Te-site Bi (Bi(Te)) (site 2 of 3) in triclinic CdHgSeTe [P1, triclinic] (on 1 of 9 sublattice sites) was studied in r²SCAN, where its cell length a equals 4.471 Å, its b equals 9.027 Å, its c equals 10.13 Å, its avg. dopant–NN distance (4 neighbors) equals 2.843 Å and its volume change per atom equals 0.343 %.
MnFe6Ni7 [P4/mmm] was studied in GGA-PBEsol, where its cell length a equals 2.455 Å and its c equals 24.83 Å.
When Cl3Tc (R-3m) is measured, a = 10.104, c = 20.12 Å (140 K, diffraction). α-Cl₃Tc was studied in r2SCAN+rVV10, where its cell length a equals 10.15 Å.
Within HSE, Se substituting for Cl in Cs2HfF4Cl2 [C2/m] (1 in 8) is found to have a cell length a of 13.56 Å, a b of 6.557 Å, a c of 5.532 Å, a mean distance between the dopant and the closest atom of 2.733 Å and a volume change per atom of 2.233 %.
ScCoPdAl [F-43m] was studied in r²SCAN, where its cell length a equals 6.204 Å.
Within r²SCAN, Mo-site Pb (Pb(Mo)) (site 2 of 2) in monoclinic Mo₂O₉Zn₃ [P2₁/m, monoclinic] (on 1 of 4 sublattice sites) is found to have a cell length a of 7.715 Å, a b of 7.117 Å, a c of 8.469 Å, an avg. dopant–NN distance (4 neighbors) of 2.081 Å and a volume change per atom of 0.360 %.
Sn-site In (In(Sn)) (site 2 of 3) in trigonal ordered Sn₀.₁₈₇₅Ge₀.₇₅Si₀.₀₆₂₅ [P3m1, trigonal] (on 1 of 9 sublattice sites) was studied in r²SCAN, where its cell length a equals 4.105 Å, its c equals 27.20 Å, its avg. dopant–NN distance (4 neighbors) equals 2.592 Å and its volume change per atom equals -0.099 %.
Within r²SCAN, Pt-site Co (Co(Pt)) (next to 8 Al, 1 Cu, 4 Ni and 1 Pt) in monoclinic Al₆CuNi₃Pt₂ [Cm, monoclinic] (on 1 of 6 sublattice sites) is found to have a cell length a of 12.46 Å, a b of 4.150 Å, a c of 7.197 Å, an avg. dopant–NN distance (14 neighbors) of 2.671 Å and a volume change per atom of -1.417 %.
Mg2AgInTe4 [I-42m] was studied in r²SCAN, where its cell length a equals 6.519 Å and its c equals 12.78 Å.
Within r²SCAN, Hf-site Y (Y(Hf)) in monoclinic HfK₂PbSe₄ [P2/m, monoclinic] (on 1 of 4 sublattice sites) is found to have a cell length a of 7.410 Å, a b of 4.154 Å, a c of 7.922 Å, an avg. dopant–NN distance (6 neighbors) of 2.906 Å and a volume change per atom of 0.831 %.
Zn substituting for Si in BaSi2 [P6/mmm] (1 in 24) was studied in r²SCAN, where its cell length a equals 4.112 Å, its c equals 5.162 Å, its avg. dopant–NN distance (3 neighbors) equals 2.391 Å and its volume change per atom equals 0.708 %.
Within r²SCAN, C-site Si (Si(C)) in hexagonal C₂PSeTi₄ [P6̄m2, hexagonal] (on 1 of 8 sublattice sites) is found to have a cell length a of 3.279 Å, a c of 11.56 Å, an avg. dopant–NN distance (6 neighbors) of 2.377 Å and a volume change per atom of 3.480 %.
Within r²SCAN, H substituting for O (4-fold site) in In2Si2O7 [Fd-3m] (1 in 28) is found to have a cell length a of 9.430 Å, an avg. dopant–NN distance (4 neighbors) of 2.011 Å and a volume change per atom of -0.046 %.
monoclinic Cu₂La₅Ni₅ [C2/m, monoclinic] was studied in r²SCAN, where its cell length a equals 14.57 Å, its b equals 3.888 Å and its c equals 11.24 Å.
Within r²SCAN, Sc4Ir3 [R-3m] is found to have a cell length a of 4.517 Å and a c of 22.11 Å.
Within r2SCAN+D3(BJ), Bi-site Be (Be(Bi)) (3-fold site) in laitakarite (Bi₄Se₃) (on 1 of 16 sublattice sites) is found to have a cell length a of 4.216 Å, a c of 41.30 Å, an avg. dopant–NN distance (3 neighbors) of 2.491 Å and a volume change per atom of -1.082 %.